First-principles data

DFT (PBEsol) gives Pd$_{5}$ZnZr (P4/mmm) an atomic volume of 15.8 Å³/atom. SevenNet-l3i5 (machine-learned potential) gives Al$_{7}$As$_{3}$Bi$_{4}$ (R3m) an atomic volume of 28.8 Å³/atom. DFT (r2SCAN) gives Cr$_{2}$HfN$_{5}$Ti$_{2}$ (R3m) (R3m-type order, 30% pairs of dissimilar atoms) (remark: not the ground state; doubtful) an atomic volume of 9.7 Å³/atom. hybrid DFT (HSE06) gives β-GeTe (under 2 GPa pressure) an atomic volume of 25.6 Å³/atom. Experimentally, GeTe (Fm-3m) at ambient pressure has a volume of 27.16 Å³/atom (diffraction).